monoclinic La2SiO5 (#15), +1.5% isotropic strain within the (001) plane; PBEsol; frequency of the lowest Γ-point optical mode (negative values denote imaginary frequencies): 54.06 cm-1; ε_∞ (isotropic average): 3.573; direction-averaged n(0): 1.890 [observed: unstrained La2SiO5 (P21/c): refractive index = 1.855 (at 589 nm, middle principal value)]
hexagonal CdIn2HfO6 (#187); PBEsol; near-Fermi-level density of states (DOS, window half-width ≈ 0.2 eV): 0.110 states/eV per atom
cubic NaAg3HfTe4 (#215); HSE06; theoretical bandgap: 2.6 eV
Xe (P63/mmc); HISS+SOC; theoretical minimum direct band gap: 7.386 eV [observed: Xe (Fm-3m): band gap = 9.29 eV]